Calculated properties

At the GGA-PBEsol level, a (101)-oriented Pd₂NbZr₃ surface (space group P4/mmm, #123) (12.7 Å slab) shows a γ_surf of 2.2 J/m^2.
According to HSE06 hybrid DFT, a neutral Pt-on-Si antisite in CaPt2ZnSi (space group P4/nmm) (30-atom cell, from the pure elements) (remark: doubtful: it includes the strain energy of another functional's geometry) has an E_form of 1.2 eV.
At the HSE12s level, PtRu₄ (space group P6₃/mmc, #194) shows a density of states within about 0.4 eV of the Fermi energy of 0.752 states/eV per atom.
At the optPBE-vdW level, AlCuCoIr (space group F4̄3m, #216) shows a magnetic moment of 0.2 μB/atom.
At the r2SCAN meta-GGA level, Re substituting for Fe in FeBe₄Si (space group F4̄3m, #216) (with 25% rhenium) shows an a-axis lattice constant of 5.881 Å, a mean dopant–neighbour distance over the 16 closest atoms of 2.488 Å and a volume change per atom of 3.712 %.
According to r2SCAN meta-GGA, Cu substituting for Mo in D019 Co₃Mo (with 16.7% copper) has a density of states within about 0.4 eV of the Fermi energy of 0.847 states/eV per atom, a spin polarisation in the vicinity of the Fermi level of -28.06 %, a total magnetization of the cell of 12.8 Bohr magnetons and a highest spin moment of any atom of 1.220 Bohr magnetons.
At the HSE06 hybrid DFT level, GaZn₅Ca₆ (space group Cmmm, #65) shows a density of states within about 0.4 eV of the Fermi energy of 0.500 states/eV per atom.
According to GGA-PBEsol, a (100)-oriented B₂NP surface (space group Pmn2₁, #31) (10.0 Å slab) has a γ_surf of 0.2 J/m^2.
According to GGA-PBEsol, a (101̄0)-oriented BiIn₅ surface (space group R32, #155) (6.6 Å slab) (remark: doubtful: the cells may differ in a second way, such as a distortion that only some of them made, so their differences needn't come from the stated change) has a work function φ of 4.0 eV.
At the GLLB-SC level, Y₃Ca₃P₃TeS₂ (space group Cm, #8) shows a calculated band gap of 1.7 eV.
At the r2SCAN meta-GGA level, a (110)-oriented stannous selenide surface (space group I4/mmm, #139) (12.1 Å slab) shows an ionization energy of 4.2 eV. Experiment gives SnSe (orthorhombic (GeS-type, Pnma)) an ionisation energy of 4.92 eV ((100) face, XPS secondary cut-off).
At the TPSS level, In2PbMnCl6 (space group R-3) shows a highest spin moment of any atom of 4.458 Bohr magnetons.
At the r2SCAN meta-GGA level, Co₄Ir (space group I4/mmm, #139) shows a density of states within about 0.2 eV of the Fermi energy of 0.950 states/eV per atom, a spin polarisation in the vicinity of the Fermi level of -47.37 % and a highest spin moment of any atom of 1.902 Bohr magnetons.
At the vdW-DF3-opt1 level, a (101)-oriented Pt₄RuW₅ surface (space group P4/mmm, #123) (10.8 Å slab) shows a density of states within about 0.2 eV of the Fermi energy of 0.946 states/eV per atom.
At the r2SCAN meta-GGA level, InPd₃NiGd (space group R3m, #160) (remark: doubtful: the cell and its end members may not have kept one structure) shows a ΔE_mix vs. F4̄3m GdNi₄In and F4̄3m GdPd₄In of -1.976 meV per atom.
According to HSE06 hybrid DFT, the (100) surface of CaCo2P2 (space group P4/nmm) (7.7 Å film) has a calculated band gap of 0.0 eV.
At the AM05 level, P substituting for N (6-fold site) in wurtsalt ZrZnN₂ (space group P3m1, #156) (substituted fraction x = 1/18) (remark: doubtful: it includes the strain energy of another functional's geometry) shows a ΔE_sub of 1.6 eV.
At the r2SCAN meta-GGA level, Li2Ga2S2TeSe (space group P1) shows a calculated band gap of 2.8 eV.
At the HSE06 hybrid DFT level, the (001) surface of Ti2Ga (space group Cmcm) (11.3 Å film) (remark: doubtful: it includes the strain energy of another functional's geometry) shows a γ_surf of 2.1 J/m^2.
At the HSE06 hybrid DFT level, a (100)-oriented Pd₄La₂P₃ surface (space group I4̄m2, #119) (8.3 Å slab) shows a calculated band gap of 0.0 eV.
According to GGA-PBEsol, Rh substituting for Ru in double perovskite RuLa₂NaO₆ (substituted fraction x = 1/4) (remark: not the ground state; doubtful) has a calculated largest energy gap near the Fermi level of 0.338 eV and a calculated energy of the lowest unoccupied state relative to the highest occupied state of 0.000 eV.
According to GGA-PBEsol, Pb substituting for Mg in Pt₂WMg (space group P4/mmm, #123) (substituted fraction x = 1/8) (remark: doubtful) has a ΔE_sub of 1.9 eV.
According to Stillinger-Weber (force field), Hg4S2SeTe (space group Amm2) has an atomic volume of 28 Å³/atom.
According to r2SCAN meta-GGA, a thin (100)-oriented layer of AlCu₈ (slab thickness ca. 8 Å, Miller indices {110} referred to the underlying cubic lattice) has a work function φ of 4.5 eV.
At the AM05 level, Ta substituting for Fe in tetragonal iron disilicide (substituted fraction x = 1/8) (remark: doubtful: it includes the strain energy of another functional's geometry) shows a ΔE_sub of 2.8 eV.
According to r2SCAN meta-GGA, a (112̄0)-oriented Ga₃B₂NP₄ surface (space group R3m, #160) (3.4 Å slab) has an ionization energy of 5.9 eV.
According to HSE06+D3(BJ), VMoSe₄ (space group Pmma, #51) has an atomic volume of 18 Å³/atom.
At the r2SCAN meta-GGA level, Co substituting for Ni in NiPdF₆ (space group R3̄, #148) (substituted fraction x = 1/4) shows a total magnetization of the cell of 9 Bohr magnetons and a highest spin moment of any atom of 2.750 Bohr magnetons.
According to HISS, a thin (110)-oriented layer of FeLiCs₂Cl₆ (~14 Å thick, outermost Cl replaced by F) has a calculated band gap of 3.8 eV.
At the EAM (force field) level, Ag₄Cu₅ (space group I4/mmm, #139) shows a Hill shear modulus of 31.15 GPa, a VRH Young's modulus of 85.70 GPa, an elastic stiffness coefficient c11 of 172.7 GPa, an elastic stiffness coefficient c12 of 67.24 GPa, an elastic stiffness coefficient c13 of 103.6 GPa and an elastic stiffness coefficient c33 of 138.1 GPa.
According to DFT-LDA, SrS₆ (space group C2/c, #15) has an atomic volume of 22 Å³/atom.
According to HSE12s, a neutral Cr-on-P antisite (site 1 of 3) in Ir₃CrLa₂P₄ (space group P4̄m2, #115) (30-site supercell) (remark: not the ground state) has a density of states within about 0.4 eV of the Fermi energy of 0.306 states/eV per atom, a spin polarisation in the vicinity of the Fermi level of -6.60 %, a total magnetization of the cell of 12.95 Bohr magnetons and a highest spin moment of any atom of 3.475 Bohr magnetons.